Computed values

compound & space group & case & experiment & theory & remark & result \\
\hline
Au3Cu5 & Cmmm & - & - & EAM (force field) & - & minimum optical phonon frequency ω_min at the Γ point (imaginary modes negative) 66.01 cm⁻¹ \\
CaPdO3 & P63mc & - & - & DSH & - & calculated direct gap Eg,dir 4.926 eV \\
PNO2F6 & C2/m & 1 GPa & - & HSE06+D3 & without LO-TO splitting & highest phonon wavenumber at q = 0 (without LO–TO splitting) 2596 cm⁻¹ \\
KAuO2 & Cmcm & - & - & AM05 & - & calculated direct gap Eg,dir 2.008 eV \\
BeZn2STe2 & P63mc & - & - & DFT-HSE06 & - & volume 23.7 A^3/atom \\
BiPO4 & Cmcm & - & - & optB86b-vdW & - & calculated direct gap Eg,dir 4.086 eV \\
CsCl-type RhIn & Pm-3m & +0.8% biaxial strain in the (110) plane & unstrained RhIn (Pm-3m): volume 16.32 Å³/atom (diffraction) & SCAN & - & volume 16.4 A^3/atom \\
CdHg3Zn2Se6 & Cm & - & - & DFT (LDA) & doubtful: it includes the strain energy of another functional's geometry & enthalpy of formation -0.38 eV per atom \\
WPtRh & I4mm & - & - & r²SCAN+rVV10 & - & c-axis resistivity–mean free path product 19.04 10⁻¹⁶ Ω m² \\
MnInNO & Pmc21 & - & - & PBEsol+SOC & not the ground state & density of states within about 0.2 eV of the Fermi energy 0.163 states/eV per atom; largest atomic spin magnetic moment 4.222 μB; magnitude of the largest atomic orbital magnetic moment 0.006 μB \\
LiLuNiSn & F-43m & +2% biaxial strain in the (001) plane, other dimensions held & - & DFT-r2SCAN & - & E(ε) − E(0) 8.720 meV atom⁻¹; mean in-plane stress (negative in compression) 4.014 GPa \\
InAl4PAs4 & Cm & - & - & DFT-r2SCAN & - & volume 23.4 A^3/atom \\
TlAsSe2 & R3m & - & - & DFT-r2SCAN & - & conduction-band effective mass 0.15 m_e \\
SrSnPbTe3 & Imm2 & - & - & DFT-PBEsol & doubtful & direction-averaged hole mass mh (harmonic mean) 0.183 m_e \\
HgNi & Pm-3m & -0.75% (001) biaxial strain & - & DFT-HSE06 & - & density of states within about 0.2 eV of the Fermi energy 0.402 states/eV per atom; average Fermi velocity 8.612 10⁵ m/s; E(ε) − E(0) -0.195 meV atom⁻¹; mean in-plane stress (negative in compression) 0.252 GPa \\
PbGe8Si3 & P3m1 & 4 GPa & - & DFT (LDA) & - & volume 21.9 A^3/atom \\
L12 TiAl3 & - & strained +4.5% in shear between [110] and [001] & - & PET-MAD-S 1.6 (machine-learned potential) & without LO-TO splitting & highest phonon wavenumber at q = 0 (without LO–TO splitting) 380 cm⁻¹ \\
orthorhombic WP & - & - & volume 14.39 Å³/atom (diffraction) & PET-OMAD-S (machine-learned potential) & - & volume 14.3 A^3/atom \\
Ta3Ti2CN4 & P3m1 & - & - & DFT-r2SCAN & - & density ρ 11.10 g/cm³; avg. NN distance rNN 2.191 Å; lattice parameter along the a axis 2.948 Å; lattice constant c 14.04 Å; Ti-site bond length averaged over the 6 nearest neighbours 2.199 Å \\
RhIn2 & P4/mmm & - & - & PET-OMat-S (machine-learned potential) & - & volume 21.8 A^3/atom \\
Sc2BiSbO8 & Cmmm & - & - & PET-OMAD-S (machine-learned potential) & - & B0 164 GPa \\
NbZr2C & Cmcm & +3% (010) biaxial strain & - & HSEsol & without LO-TO splitting & highest phonon wavenumber at q = 0 (without LO–TO splitting) 488 cm⁻¹ \\
Rb2Cd2F4BrCl & I4mm & 0.5 GPa & - & DFT-r2SCAN & - & minimum optical phonon frequency ω_min at the Γ point (imaginary modes negative) 58.87 cm⁻¹; ⟨ε∞⟩ 2.465; zero-frequency electronic refractive index (directional average) 1.570; extraordinary minus ordinary refractive index 0.054 \\
wurtzite CdSe & P63mc & (10-10) plane strained biaxially by +2%, remaining dimensions unchanged & - & PET-OMat-S (machine-learned potential) & - & E(ε) − E(0) 7.097 meV atom⁻¹; mean in-plane stress (negative in compression) 1.801 GPa \\
V2GaN & R-3m & - & - & DFT-PBEsol & - & intrinsic resistivity at 300 K 28.2 μΩ·cm \\
CdSiP2 & I-42d & -1.5% (001) biaxial strain & unstrained CdSiP2 (chalcopyrite, I-42d): band gap 2.2 eV (0 K) & DFT (LDA) & - & calculated bandgap energy 1.39 eV \\
Rb2CdF4 & I4/mmm & - & - & DFT-PBEsol & - & conduction-band effective mass 0.51 m_e \\
RbAlBiH & P3m1 & - & - & HISS+SOC & - & calculated bandgap energy 0.99 eV \\
Ca2CdSe2F2 & P-4m2 & - & - & DFT-r2SCAN & - & enthalpy of formation -2.66 eV per atom \\
ZnPbP2 & I-42d & +3% biaxial strain in the (001) plane & - & DFT-r2SCAN & - & E(ε) − E(0) 12.16 meV atom⁻¹; mean in-plane stress (negative in compression) 2.624 GPa \\
BaCaAg2Te2F2 & P4mm & on the lattice of BaSrAg2Te2F2 & - & DFT-r2SCAN & - & avg. NN distance rNN 2.714 Å; Ca-site bond length averaged over the 4 nearest neighbours 2.462 Å \\
ScAl4N5 & I-4m2 & - & - & DFT-PBEsol & without LO-TO splitting & highest phonon wavenumber at q = 0 (without LO–TO splitting) 812 cm⁻¹ \\